Computed values

- ScRuP (scandium ruthenium phosphide) in P-62m, (0001) in-plane biaxial strain of -1%: PET-OMAD-S (machine-learned potential) atomic volume 14.4 Å^3/atom
- BeHg2S2Se in P3m1: DFT-r2SCAN atomic volume 22.9 Å^3/atom
- Ag-Cu-Ni-Sn compound AgCu4NiSn2 in R3m, under 8 GPa: WC atomic volume 13.7 Å^3/atom
- aluminum orthovanadate in Cmmm: MACE-MPA-0+D3(BJ) (machine-learned potential) atomic volume 9.5 Å^3/atom
- PtAgCuAl in Pmmm: DFT-PBEsol atomic volume 14.2 Å^3/atom
- β-cobalt, AFM stacking of FM (001) layers: PW91 atomic volume 10.3 Å^3/atom; vs measured: Co (Fm-3m): volume 11.17 Å³/atom (diffraction)
- Au-Pd-Cu-Sn compound Au3PdCu4Sn4 in Amm2, -1.5% [100] uniaxial strain: PET-OMat-S (machine-learned potential) atomic volume 18.2 Å^3/atom
- iridium: DFT-PBE atomic volume 14.5 Å^3/atom; vs measured: volume 14.15 Å³/atom (diffraction)